Computed values

| compound | space group | method | enthalpy of formation [eV atom⁻¹] | measured |
|---|---|---|---|---|
| ZrCd3 | Pm-3m | r2SCAN | -0.14 | - |
| Au₂Zn₂Ga | #59 | r2SCAN | -0.18 | - |
| LaYZn₂Ga₂ | #156 | r2SCAN | -0.66 | - |
| Zr₅Sn₃B | #193 | r2SCAN | -0.74 | - |
| Mg₂Pd₈P | #123 | r2SCAN | -0.55 | - |
| Sr₄O(SeO₃)Se₂ | #6 | r2SCAN | -2.22 | - |
| K₃CaNp₂O₉ | #156 | r2SCAN+U | -2.70 | - |
| Sr₂NpHfS₆ | #14 | r2SCAN | -2.10 | - |
| ErMo₂Al₄ | #139 | r2SCAN | -0.43 | - |
| BaAu₂F₁₂ | #1 | r2SCAN+rVV10 | -1.74 | - |
| HfPt | #62 | r2SCAN | -1.20 | HfPt (Cmcm): formation enthalpy = -226 kJ/mol (experimental value quoted from Gachon et al.) |
| M′-type neodymium orthotantalate | - | r2SCAN | -3.50 | - |